formula; space group; system; method; remark; result; lab value
KBeSb; No. 186; -; GGA-PBEsol; -; electron effective mass 0.25 m0; -
TaMo₃; No. 223; -; MACE-MPA-0 (machine-learned potential); -; V/N 16.6 Å³ per atom; -
Al₃V₃N₈; No. 6; under biaxial strain of +1.5% in the (100) plane; HSE; -; theoretical Eg 1.09 eV; -
CSi₃; No. 115; -; BLYP; doubtful: it includes the strain energy of another functional's geometry; ΔHf 0.27 eV/atom; -
In2GeSiO7; Cm; +3% biaxial strain in the (001) plane, other dimensions held; SCAN; -; theoretical min. direct gap 2.532 eV; -
stannous oxide (SnO); No. 31; [001]–[100] shear strain: +2.25%; PBE+D3(BJ); -; "frequency of the lowest Γ-point optical mode (negative values denote imaginary frequencies) 95.69 cm-1; mean clamped-ion dielectric constant 7.478; direction-averaged n(0) 2.735"; unstrained SnO (P4/nmm): refractive index 2.78 (at 589 nm)
WOSe; No. 187; -; LDA (VWN); -; theoretical Eg 0.00 eV; -
Ni₂AuAg; No. 25; uniaxial strain ∥ [100]: -3%; MACE-MPA-0 (machine-learned potential); -; V/N 14.5 Å³ per atom; -
GaS; -; sheet; revTPSS; -; electron effective mass 0.55 m0; -
Mg₆AuSb; No. 38; lattice parameters set to Mg₆CuSb values; r²SCAN; -; N(E) within ~0.2 eV of EF 0.284 states/eV per atom; -
GaB₄P₅; No. 8; [001]–[010] shear strain: +3.6%; PBE+D3; -; electron effective mass 0.33 m0; -
CuGaO2; Cmc21; +1% biaxial strain in the (001) plane; rev-vdW-DF2; -; "cell parameter a 3.233 angstrom; lattice constant b 5.917 angstrom; lattice parameter c 9.864 angstrom; calculated density 5.817 g/cm^3; mean NN distance 1.892 angstrom; minimum first-shell coordination distance d_min of Ga 1.840 angstrom"; unstrained CuGaO2 (R-3m): density 6.034 g/cm³ (X-ray)
Ta3Zr2CrN6; P3m1; -; GGA-PBEsol; -; magnetization M 0.20 Bohr magnetons per atom; -
SnGeP₂; No. 160; -; PBE+D3(BJ); -; V/N 26.2 Å³ per atom; -
BaCoSO; Cmcm; -; WC; -; "N(E) within ~0.2 eV of EF 0.623 states/eV per atom; degree of spin polarisation around EF -53.93 %; highest spin moment of any atom 2.278 Bohr magnetons"; ordered moment 2.75 μB (for Co, at 3.5 K, by neutron diffraction, on a powder)
PrMn₅Sn; No. 62; -; GGA-PBE; -; ΔHf 0.04 eV/atom; -
PbSnZr₂O₆; No. 123; -; GGA-PBE; -; V/N 14.6 Å³ per atom; -
corundum-type Mg₄Ta₂O₉; -; -; r²SCAN; doubtful; mh* (harmonic average over directions) 1.317 m0; -
WMoO₄; No. 164; -; LDA; -; mh* (harmonic average over directions) 0.520 m0; -
PbSiC2; P3m1; -3% biaxial strain in the (0001) plane, other dimensions held; GGA-PBEsol; -; "E(ε) − E(0) 31.62 meV per atom; half-trace of the in-plane stress tensor (compression negative) -12.81 GPa"; -
hexagonal nickel antimonide; -; uniaxial strain ∥ [0001]: +1%; r²SCAN; without LO-TO splitting; highest phonon wavenumber at q = 0 (without LO–TO splitting) 245 cm-1; -
TiYO₃; No. 156; -; GGA-PBE; -; V/N 12.1 Å³ per atom; TiYO3 (Pnma): volume 11.47 Å³/atom (127 K, diffraction)
MnRuCo₂Pb₂; No. 164; -; PET-OMat-S (machine-learned potential); -; C44 35.59 GPa; -
KAlSnO₄; No. 159; -; GGA-PBEsol; -; V/N 17.4 Å³ per atom; -